Calculated properties

A sheet of MgH2O2 was studied in HSE06@PBE, where its electron affinity equals 1.0 eV.
The (110) surface of zinc-blende CdTe (F-43m) (9.3 Å film) was studied in HSE06@PBE, where its electron affinity equals 3.7 eV. In the lab, CdTe (F-43m) shows an electron affinity of 4.5 eV (300 K).
Within r2SCAN, wurtzite magnesium selenide(11-20) (P6_3mc, No. 186) (6.3 Å thick film) is found to have an electron affinity of 2.9 eV.
scheelite-type NaO4I(0 0 1) (11.4 Å thick film) was studied in r2SCAN, where its electron affinity equals 5.9 eV.
rhombohedral InGaAl2P4(11-20) (R3m, No. 160) (9.8 Å thick film) was studied in r2SCAN, where its electron affinity equals 4.4 eV.
alpha-PbO2-type tin dioxide(0 0 1) (Pbcn, No. 60) (7.9 Å thick film) was studied in LAK, where its electron affinity equals 6.4 eV. Experimentally, SnO2 (phase not stated) has an electron affinity of 4.3 eV (conduction band minimum relative to vacuum).
A freestanding sheet of rhombohedral molybdenum disulfide (2-layer stack) was studied in LDA (remark: doubtful), where its electron affinity equals 4.4 eV. When MoS2 (P63/mmc) is measured, the electron affinity is 4 eV.
Within HSE06@PBE, w-boron nitride(11-20) (3.8 Å thick film) is found to have an electron affinity of 3.5 eV. As measured, BN (cubic, F-43m) has an electron affinity of -0.3 eV.
A freestanding sheet of trigonal palladium thiophosphate (P-3m1, No. 164) (3-layer stack) was studied in HSE06@PBE, where its electron affinity equals 4.5 eV.
Within LDA, monoclinic MgZnO2(0 1 0) (Cm, No. 8) (4.9 Å thick film) is found to have an electron affinity of 3.4 eV.
The (11-20) surface of CdInAlO4 (R3m) (8.4 Å film) was studied in HSE06, where its electron affinity equals 4.3 eV.
Within PBE, a sheet of ScGe2SbSe5 (P3m1) (1 layer) (remark: doubtful) is found to have an electron affinity of 5.4 eV.
Within HSE03, a freestanding sheet of rhombohedral indium monoselenide (R3m, No. 160) (1 monolayer) is found to have an electron affinity of 4.1 eV. Experimentally, InSe (layered, R3m) has an electron affinity of 4.45 eV (few layers).
Within PBE, orthorhombic In2AlSb2As(0 1 0) (Imm2, No. 44) (6.6 Å thick film) is found to have an electron affinity of 4.4 eV.
A sheet of AlSe (C2/m) (5 layers) was studied in r2SCAN+D3(BJ), where its electron affinity equals 3.5 eV.
Within revPBE, rhombohedral cadmium silicon phosphide(11-20) (R3m, No. 160) (3.9 Å thick film) is found to have an electron affinity of 4.1 eV.
tetragonal ScInN2(1 1 0) (P4/mmm, No. 123) (4.6 Å thick film) was studied in r2SCAN+D3(BJ)-ATM, where its electron affinity equals 3.5 eV.
α-quartz silica(0001) (9.1 Å thick film) was studied in HSE06@PBE, where its electron affinity equals 4.1 eV. As measured, SiO2 (amorphous) has an electron affinity of 0.9 eV (298 K).
2H-ScCuO2(11-20) (8.0 Å thick film) was studied in optB86b-vdW, where its electron affinity equals 2.3 eV.
Within PBE+D3(BJ), a freestanding sheet of trigonal PtAsBr (P3m1, No. 156) (3-layer stack) (remark: doubtful: the smearing may have much effect on the result) is found to have an electron affinity of 5.3 eV.
Within PBE+D3, the (110) surface of CdO (F-43m) (3.6 Å film) is found to have an electron affinity of 4.5 eV.
A freestanding sheet of gamma-zinc chloride (5-layer stack) was studied in r2SCAN+D3(BJ), where its electron affinity equals 3.5 eV.
Within HSE06@PBE, a freestanding sheet of rhombohedral gallium(II) sulfide (R-3m, No. 166) (2-layer stack) is found to have an electron affinity of 3.4 eV.
A freestanding sheet of Janus SnSSe (P3m1, No. 156) (1 monolayer) was studied in r2SCAN+rVV10 (remark: doubtful), where its electron affinity equals 5.4 eV.
Within PBE, tetragonal NaGdO2(0 0 1) (I4_1/amd, No. 141) (8.0 Å thick film) is found to have an electron affinity of 1.5 eV.
A freestanding sheet of tetragonal WCrO6 (P4/n, No. 85) (1 monolayer) was studied in LDA, where its electron affinity equals 8.6 eV.
tetragonal Al2GaAs3(1 0 0) (I-4m2, No. 119) (8.0 Å thick film) was studied in PBEsol, where its electron affinity equals 4.3 eV.
Within MS2, a freestanding sheet of Bi2BrCl5 (remark: doubtful) is found to have an electron affinity of 4.1 eV.
Within PBEsol, the (001) surface of rock-salt RbCl (Fm-3m) (19.6 Å film) is found to have an electron affinity of 1.3 eV. In the lab, RbCl (Fm-3m) shows an electron affinity of 0.5 eV (film, photoelectric yield with synchrotron radiation).
The (110) surface of half-Heusler HfNiSn (F-43m) (4.3 Å film) was studied in r2SCAN, where its electron affinity equals 3.8 eV.
The (11-20) surface of CsAsF6 (R-3) (7.4 Å film) was studied in r2SCAN, where its electron affinity equals 3.1 eV.
Within PBE+D3(BJ), a freestanding sheet of rhombohedral Ga3P3H2 (R3m, No. 160) (1 monolayer) (remark: doubtful) is found to have an electron affinity of 2.2 eV.